First-principles data

Calculations on the (101) surface of TiNb2B2 (P4/mbm) (11.5 Å film) with PBEsol yield a work function of 3.74 eV. With r²SCAN, we obtain for a neutral V_Cu center in AgCuNiSn (P21/m) (calculated in a cell of 32 atoms) a density of states within about 0.4 eV of the Fermi level of 0.385 states/eV per atom. Calculations on a Mg_Ir center in L12 Ir3Nb (8.33% Mg-doped) with LDA yield a density of states within about 0.4 eV of the Fermi level of 0.470 states/eV per atom. With LDA, we obtain for an As_Se center in a sheet of VSe2 (vanadium diselenide) (substituted fraction x = 1/24) (remark: doubtful) a work function of 5.75 eV. With HSE06, we obtain for AgAlTe2 (P-4m2) a bulk modulus of 46 GPa. Calculations on BiTaO4 (bismuth tantalate) (P-1) with DSH yield a calculated widest gap near the Fermi level of 4.909 eV and a calculated gap between filled and empty levels of 4.909 eV. Experiment gives it a band gap of 2.77 eV (powder, UV-visible diffuse reflectance). With PBEsol, we obtain for a neutral V_Ti center (site 1 of 2) in CrN5Ti4 (R-3m) (calculated in a cell of 40 atoms) a density of states within about 0.4 eV of the Fermi level of 0.403 states/eV per atom, a spin polarisation near the Fermi level of 3.49 %, a net spin moment of the cell of 7.843 μB and a largest spin moment on one atom of 1.936 μB. With r²SCAN+D3(BJ), we obtain for a sheet of MgB2F8 (C2/m) (1 layer) a calculated smallest direct gap of 9.458 eV. Calculations on a Se_Te center (site 1 of 5) in Cd2Mg2Te5Zn (Cm) (substituted fraction x = 1/15) with r²SCAN+D3(BJ)-ATM yield a substitution energy of -0.67 eV. Calculations on a neutral Al interstitial in Ga3Al3N5P (Cm) (36-atom cell, from the pure elements) with r²SCAN+SOC yield a formation energy of 4.64 eV. With r²SCAN, we obtain for Au substituting for Pt in V6PtIn (Pm-3) (1 in 4) a substitution energy of 1.61 eV. Calculations on a neutral Pt_Te center in a sheet of Pd2PtSe3Te3 (supercell size: 36 atoms, reference: pure elements) with PBEsol yield a formation energy of 2.04 eV.